Calculated properties

Crystal & Symmetry & Case & Theory & Result & lab value \\
\hline
rhombohedral SnCaO$_{3}$ & R$\bar{3}$ & - & DFT (r2SCAN) & hole effective mass in the heaviest direction 4.12 m0; separation ΔE between the top valence band and the next lower band at the hole band edge 0.22 eV; minimum interband spacing to the next-higher band over near-edge electron states 3.24 eV; smallest energy separation to the next band among states near the valence band maximum 0.00 eV & - \\
cubic Be$_{4}$NiGe & F$\bar{4}$3m & - & DFT (r2SCAN) & formation energy per atom 0.01 eV per atom & - \\
orthorhombic TaBiO$_{4}$ & Pnna & - & HSE06, on the structure from r2SCAN, of the electrons alone, at long wavelengths & Δn (HSE06) 0.057; index of refraction calculated with HSE06 2.237 & - \\
CuZn2Ga & Pnma & - & DFT (r2SCAN) & density ρ 7.90 g/cm³; decomposition energy (negative if stable) 73 meV/atom; cohesive energy (E$_{coh}$) 2.42 eV per atom; electronic density of states at the Fermi level N(E$_{F}$) 0.22 per eV per atom & - \\
CsSb(BO3)2 & R-3c & - & DFT (r2SCAN) & static dielectric constant ε$_{0}$ 6.5 & - \\
rhombohedral AlIr$_{2}$Y & R$\bar{3}$m & - & DFT (r2SCAN) & formation energy per atom -0.99 eV per atom & - \\
24R-SiC & - & - & DFT (r2SCAN) & magnetic moment 0.00 μB/atom & - \\
cubic NiThGe & F$\bar{4}$3m & temperature: 300 & DFT (r2SCAN) & lattice thermal conductivity along the most conductive direction at 300 K (BTE, r2SCAN) 2.66 W/m·K; worst-direction phonon thermal conductivity k$_{ph}$ at 300 K (Boltzmann transport, r2SCAN) 2.66 W/m·K; lattice thermal conductivity anisotropy ratio κ$_{max}$/κ$_{min}$ at 300 K (BTE, r2SCAN) 1.00; r2SCAN-BTE orientationally averaged lattice thermal conductivity at 300 K in the isotopically pure limit 2.72 W/m·K; mean phonon Γ/ω at 300 K (r2SCAN BTE) 2.9 %; Λ$_{50}$ at 300 K (phonon BTE, r2SCAN) 24.1 nm & - \\
orthorhombic La$_{2}$Si$_{4}$CN$_{6}$ & Pnma & - & r2SCAN+rVV10 & density ρ 5.04 g/cm³; decomposition energy (negative if stable) -14 meV/atom; cohesive energy (E$_{coh}$) 6.36 eV per atom & - \\
TaNiB2 & Pnma & - & a learned potential, on a structure that the potential relaxed and DFT didn't & MLIP-relaxed volume (no DFT relaxation) 9.46 Å3/atom; ΔE$_{f}$ with both energy and relaxation from an ML potential instead of DFT -0.646 eV per atom; ΔE$_{MLIP}$ vs. competing phases (MLIP-relaxed, not DFT-relaxed) -45 meV/atom & volume = 9.58 Å³/atom (diffraction) \\
trigonal Zr$_{2}$NaCS$_{2}$ & P$\bar{3}$m1 & - & DFT (r2SCAN) & atomic volume 17.1 Å3/atom & - \\
monoclinic BeCs$_{2}$SiS$_{4}$ & C2 & - & r2SCAN+rVV10 & density ρ 3.21 g/cm³; decomposition energy (negative if stable) -19 meV/atom; cohesive energy (E$_{coh}$) 4.16 eV per atom & - \\
AlB2-type TiB$_{2}$ & - & - & phonons alone in r2SCAN, at 300 K & electron λ$_{mfp}$ (300 K, r2SCAN) 37.8 nm & - \\
triclinic AlRbGe$_{2}$Te$_{6}$ & P1 & - & r2SCAN+rVV10 & atomic volume 34.9 Å3/atom & - \\
tetragonal Al$_{2}$AgSbTe$_{2}$ & I$\bar{4}$m2 & - & r2SCAN+rVV10 & magnetic moment 0.00 μB/atom & - \\
tetragonal Sn$_{2}$KI$_{5}$ & I4/mcm & - & r2SCAN+rVV10 & magnetic moment 0.00 μB/atom & - \\
Si(OH)2F2 & Pbca & - & hybrid DFT (HSE06) & theoretical energy gap 8.40 eV & - \\
DyOCl & R-3m & - & r2SCAN+rVV10 & atomic volume 19.0 Å3/atom & - \\
monoclinic Ti$_{2}$O$_{7}$C$_{2}$ & P2/m & - & DFT (r2SCAN) & clamped-ion dielectric permittivity ε(∞) 3.85 & - \\
fergusonite NbLuO$_{4}$ & C2/c & - & DFT (r2SCAN) & atomic volume 11.9 Å3/atom & - \\
tetragonal AlTl$_{3}$HgMg$_{5}$ & P4mm & - & DFT (PBE) & atomic volume 23.4 Å3/atom & - \\
rhombohedral CrCsTe$_{2}$ & R$\bar{3}$m & - & DFT (r2SCAN) & magnetic moment 0.00 μB/atom & - \\
TiO2 & Pmmn & - & DFT (r2SCAN) & r2SCAN-calculated ε$_{inf}$ 5.52 & TiO2 (rutile, P42/mnm): electronic permittivity = 7.3 (square of refractive index) \\
rhombohedral SnPO$_{3}$F & R3 & - & DFT (r2SCAN) & density ρ 3.39 g/cm³; decomposition energy (negative if stable) 34 meV/atom; cohesive energy (E$_{coh}$) 4.88 eV per atom & - \\